Computed values

WHfS4 in C2/m
functional: hybrid DFT (HSE06)
remark: doubtful: it includes the strain energy of another functional's geometry
formation energy per atom: -1.01 eV/atom

Mg2YAg, slab model of the (110) surface, about 7 Å thick, with indium in place of the outermost magnesium
functional: DFT (r2SCAN)
mean density of states in a window of roughly ±0.2 eV centred on E_F: 0.551 states/eV per atom

cubic BaMoO3, Cd dopant on a Mo site (Cd_Mo), sublattice concentration 1/8
functional: hybrid DFT (HSE06)
remark: doubtful
substitutional energy: 1.61 eV

K7TaAs4 in Pmn2_1, neutral Kr in an interstitial position (Kr_i), 24-atom supercell, elemental reference states
functional: DFT-PBEsol
ΔE_f: 1.19 eV

Cs2PuO2Cl4 in C2/m
functional: DFT-PBEsol
a: 12.21 Å
lattice constant b: 7.439 Å
cell parameter along the c axis: 5.942 Å
density ρ: 4.229 g/cm³
mean distance to the closest neighbouring atom: 2.526 Å
angle β between the conventional lattice vectors a and c: 95.88 degrees
experiment: a = 11.785, b = 7.693, c = 5.729 Å (single crystal, 100 K, single-crystal X-ray diffraction, on the paper's own axes)

Cu4O3 in I41/amd, N substituting for O (site 1 of 2), 16.7% N
functional: DFT (r2SCAN)
a: 5.791 Å
cell parameter along the c axis: 9.800 Å
average distance from the dopant site to its 4 nearest neighbors: 1.873 Å
relative change in volume per atom: -0.892 %

chalcopyrite CuInSe2 in I-42d, Be dopant on a Cu site (Be_Cu), 10% Be substitution
functional: r²SCAN+rVV10
calculated HOMO-LUMO energy gap ΔE_HL: 0.000 eV

PdAg8 in I4/mmm, neutral Ag interstitial, 27-atom cell
functional: TASK
remark: doubtful
mean density of states in a window of roughly ±0.4 eV centred on E_F: 0.198 states/eV per atom